Simulation summary

| Crystal | Symmetry | Method | Result | experiment |
|---|---|---|---|---|
| Cr3GeC | R-3c | a learned potential, which relaxed it where DFT didn't | equilibrium volume predicted by a machine-learned interatomic potential 11.57 Å^3/atom; formation energy after relaxation with a machine-learned potential only 0.028 eV atom⁻¹; energy above hull after MLIP-only relaxation 127 meV/atom | - |
| Ag3BO3-II | R-3c | r2SCAN meta-GGA | theoretical E_g^dir 1.57 eV | - |
| TaNbS2 | P-6m2 | r2SCAN meta-GGA | formation enthalpy -0.94 eV atom⁻¹ | - |
| MgMn5As4 | Ima2 | r2SCAN meta-GGA | cell volume per atom 21.4 Å^3/atom | - |
| LuAsO4 | P2/c | HSE06 hybrid DFT | theoretical band-gap energy 4.53 eV | - |
| RbV2As2 | I4/mmm | r²SCAN+rVV10 | highest magnetic moment on any atom 1.30 μB; magnetisation μ_0M 0.00 T; absolute DOS spin polarization at E_F 0.0 %; energy of the lowest non-ferromagnetic order relative to the ferromagnetic state -64.1 meV per magnetic atom | - |
| CaSc2HfO6 | R3 | r2SCAN meta-GGA | net spin moment 0.00 μB/atom | - |
| ZnSO4 | P-1 | r2SCAN meta-GGA | formation enthalpy -1.53 eV atom⁻¹ | ZnSO4 (Pnma): formation enthalpy = -983 kJ/mol (powder, standard thermochemical table) |
| β-MnGa2S4 | - | r2SCAN meta-GGA | formation enthalpy -0.92 eV atom⁻¹ | - |
| RbSCN | Cm | r2SCAN meta-GGA | theoretical band-gap energy 4.23 eV | - |
| Hf2MnOs | Fm-3m | r2SCAN meta-GGA | cell volume per atom 16.5 Å^3/atom | - |
| MoBe4Si | F-43m | r2SCAN meta-GGA | cell volume per atom 9.7 Å^3/atom | - |